Compound & Space group & Case & Theory & Remark & Result & experiment \\
\hline
Ti-Rh-Cu compound TiRhCu2 & I4/mmm, no. 139 & uniaxial [100] strain of +3% & LDA (VWN) & - & density of states within about 0.2 eV of the Fermi energy 0.436 states/eV per atom; Fermi velocity averaged over the Fermi surface 3.687 10⁵ m/s & - \\
Mn-Ni-Cu compound Mn4NiCu5 & P3m1, no. 156 & - & PBEsol & not the ground state; doubtful & total magnetic moment per atom 0.15 μ_B/atom & - \\
Al4As3Sb & P-4m2 & - & r2SCAN & - & B0 70 GPa & - \\
W-Ru-Al compound W2Ru5Al & Amm2, no. 38 & - & HSE12 & - & calculated Eg 0.00 eV & - \\
C51H33Cl3O4S4 & P1 & - & evGW0@r2SCAN & - & calculated Eg 5.10 eV & - \\
C2H4N2NiSe4 & P2_1/c, no. 14 & - & HSE06 & - & calculated Eg 2.63 eV & - \\
barium yttrium nitride (BaY2N2) & I4/mmm, no. 139 & in the BaY2O2 lattice & LDA & - & density of states within about 0.2 eV of the Fermi energy 0.915 states/eV per atom & - \\
O1-NiO2 & P-3m1, no. 164 & - & rVV10 & doubtful: it relaxed to a cell whose proportions differ from the given one's by over 8% & calculated Eg 0.71 eV & - \\
ordered Sn1.5Si1.5N4 & C2, no. 5 & uniaxial [001] strain of +1.5% & mBEEF & - & calculated direct gap Eg,dir 1.916 eV & - \\
tantalum molybdenum selenide (TaMo3Se8) & P-6m2, no. 187 & - & GFN1-xTB (tight binding) & doubtful: it relaxed to a cell whose proportions differ from the given one's by over 8% & average volume per atom 19.8 A^3/atom & - \\
gamma′-Co3Ti & - & +2.4% strain along [111], no Poisson relaxation & SOGGA11 & - & total magnetic moment per atom 0.70 μ_B/atom & - \\
Pt-Ag compound Pt3Ag5 & Cmmm, no. 65 & shear strain of +6.75% between the [100] and [010] directions & r2SCAN & - & average nearest-neighbor distance ⟨dNN⟩ 2.765 Å; shortest Pt–neighbor distance in the first coordination shell 2.758 Å; maximum distance from Pt to its first-shell neighbors 3.003 Å & - \\
molybdenum telluride (MoTe2) & P6_3mc, no. 186 & - & RPA@r2SCAN & - & E_form -0.16 eV/atom & MoTe2 (P21/m): formation enthalpy -0.2902 eV/atom (powder, 298.15 K, quoted from O'Hare and Hope) \\
AlPGeS & P3m1, no. 156 & - & rev-vdW-DF2 & - & electron effective mass 0.47 m₀ & - \\
IrRuLaAsP & C222, no. 21 & - & HSE06 & doubtful: it includes the strain energy of another functional's geometry & E_form -1.07 eV/atom & - \\
Mn-Sn compound Mn3Sn & P6_3/mmc, no. 194 & shear strain of +2.4% between the [0001] and [1-100] directions & HISS & - & calculated Eg 0.00 eV & - \\
MgCd2Zn3Te6 & Pmm2 & - & PET-OMat-S (machine-learned potential) & - & G_VRH 16.87 GPa; Hill-averaged Young's modulus 44.13 GPa; Poisson's ratio (Hill) 0.308; speed of sound (longitudinal, polycrystalline) 3.436 km s⁻¹; polycrystalline transverse sound velocity 1.810 km s⁻¹; Debye temperature ΘD from the average sound velocity 188.7 K & - \\
In2Sn3Se3Te3 & C2/m, no. 12 & - & MACE-MPA-0 (machine-learned potential) & - & minimum optical phonon frequency ω_min at the Γ point (imaginary modes negative) -45.26 cm⁻¹ & - \\
WInOCl4 & C2/m & - & OFR2 & - & calculated Eg 0.00 eV & - \\
tin lead oxide (Sn3PbO8) & Pm, no. 6 & +1% equibiaxial strain in (001) & LDA & - & strong-absorption edge at α = 10 × 10⁴ cm⁻¹ 2.232 eV; 589 nm reflectivity 19.96 %; RI at 589 nm 2.535; imaginary part of the refractive index at 589 nm 0.415; RI at 193 nm 2.188; imaginary part of the refractive index at 193 nm 0.543 & - \\
lead tin oxide (PbSnO3) & I4/mcm, no. 140 & +0.75% equibiaxial strain in (001) & r2SCAN & - & average volume per atom 13.6 A^3/atom & unstrained PbSnO3 (Fd-3m): volume 15.39 Å³/atom (diffraction) \\
Al5Ga3P7As & R3m, no. 160 & - & LDA & - & calculated direct gap Eg,dir 1.657 eV & - \\
Cr-Fe-Co compound Cr10FeCo & I4/mmm, no. 139 & - & PBEsol & - & E_form 0.08 eV/atom & - \\
Co-Ag compound CoAg & R-3m, no. 166 & - & PBEsol & - & cell length a 2.671 Å; cell parameter along the c axis 13.32 Å; ρ 10.10 g/cm³; average nearest-neighbor distance ⟨dNN⟩ 2.671 Å; shortest Co–neighbor distance in the first coordination shell 2.671 Å; maximum distance from Co to its first-shell neighbors 2.703 Å & - \\